Calculated properties

LDA predicts that B$_2$AsSb (No. 160) (+1.5% uniaxial strain along [1-100]) has an average volume per atom of 15.5 A^3/atom.
optB86b-vdW predicts that TaW3Mo3Al (R3) has an average volume per atom of 15.9 A^3/atom.
PBEsol predicts that In$_2$AlN$_3$ (No. 164) (+2.4% biaxial strain in the (0001) plane) has an average volume per atom of 11.6 A^3/atom.
PBEsol gives scheelite-type YVO$_4$ (+1% uniaxial strain along [001]) an average volume per atom of 11.7 A^3/atom. Experiment gives unstrained YVO4 (I41/amd) a volume of 13.28 Å³/atom (diffraction).
r²SCAN predicts that Rb$_2$GeF$_2$Cl$_4$ (No. 139) has an average volume per atom of 25.4 A^3/atom.
r²SCAN predicts that NaYS$_2$ (No. 141) has an average volume per atom of 22.2 A^3/atom. In the lab, NaYS2 (R-3m) shows a volume of 22.49 Å³/atom (302 K, diffraction).
HISS+SOC gives Rb$_2$Ca$_2$SbBi (No. 99) an average volume per atom of 42.2 A^3/atom.
revTPSS predicts that TiS (No. 187) has an average volume per atom of 14.7 A^3/atom. Experiment gives TiS (R-3m) a volume of 14.86 Å³/atom (diffraction).